Compound & Symmetry & Method & Remark & ΔE$_{f}$ [eV atom⁻¹] & experiment \\
\hline
Na$_{2}$LiCa$_{6}$N$_{3}$Se$_{3}$ & C2/m & PET-OMAD-S (machine-learned potential) & - & -1.2 & - \\
epsilon-Ti2N & P42/mnm & GGA-PBEsol & - & -1.5 & formation enthalpy -397.4 kJ/mol, or -1.373 eV/atom (handbook value quoted as experimental) \\
BaYZn$_{2}$Ge$_{2}$ & P$\bar{3}$m1 & r²SCAN & - & -0.7 & - \\
V3PtRh4 & Amm2 & r²SCAN & - & -0.4 & - \\
SrTeO$_{4}$ & Pbcn & HSE & - & -1.8 & - \\
RuGeSi & P4/nmm & HSE & doubtful: it includes the strain energy of another functional's geometry & -0.4 & - \\
La$_{3}$Pd$_{2}$CuIn$_{3}$ & P$\bar{6}$2m & GGA-PBEsol & - & -0.7 & - \\
Ag5BiTe6 & C2/m & r²SCAN & - & -0.1 & - \\